barium samarium niobate in Fm-3m, no. 225 / r²SCANh / volume: 15.6 Å³ per atom
chalcopyrite lithium indium telluride / r²SCAN+rVV10 / shear modulus: 12 GPa / Young's modulus: 30 GPa
(SCl3)(ICl4) in Cm, no. 8 / r²SCAN+D4 / calculated band gap: 2.01 eV
holmium sesquisulfide in Pnma, no. 62 / GGA-PBE / volume: 21.3 Å³ per atom
Li6VCl8 in Fm-3m, no. 225 / GGA-PBE / magnetic moment: 0.00 μB per atom
CaWMoO7 in P1 / r2SCAN meta-GGA / bulk modulus: 50 GPa
Lu4O4SeS in P2/m / GGA-PBE / volume: 16.1 Å³ per atom
HfFeGe in Pnma / r2SCAN meta-GGA / density: 10.82 g/cm³ / energy above competing phases: -78 meV/atom / cohesive energy: 5.53 eV/atom / states at Fermi level: 0.27 per eV per atom
vanadium(V) oxide in Fdd2, no. 43 / r²SCAN+U / volume: 18.2 Å³ per atom; vs observed: V2O5 (Pmmn): volume 12.80 Å³/atom (292 K, diffraction)
SnVCl4 in I212121 / PBE+U / magnetic moment: 0.00 μB per atom
La3Ta2N6 in I4/mmm, no. 139 / r2SCAN meta-GGA / formation energy: -1.65 eV per atom
Sr2BC2N2(CN) in Cm / r2SCAN meta-GGA / formation energy: -0.41 eV per atom